Calculated properties

r2SCAN gives Rb4OBr2 in I4/mmm a volume of 36.6 Å³ per atom. In the lab, Rb4OBr2 (I4/mmm) shows a volume of 36.52 Å³/atom (diffraction).

r2SCAN predicts that tetragonal BaZn<sub>3</sub>Ga in I4mm has a volume of 21.9 Å³ per atom.

HSE06 predicts that orthorhombic CsAlH<sub>2</sub> in Cmcm has a volume of 24.1 Å³ per atom.

rev-vdW-DF2 gives monoclinic HfTaTeSSe<sub>2</sub> in C2/m a volume of 24.2 Å³ per atom.

rVV10 gives TiS5 in Cmcm a volume of 20.9 Å³ per atom.

HSE06 predicts that tetragonal Tl<sub>2</sub>CdSiTe<sub>4</sub> in I-42m has a volume of 32.7 Å³ per atom.

SevenNet-0 (machine-learned potential) gives SrCaY4O8 in Amm2 a volume of 14.9 Å³ per atom.

r2SCAN predicts that tetragonal Nb<sub>5</sub>WMn<sub>4</sub> in P4/mmm has a volume of 14.8 Å³ per atom.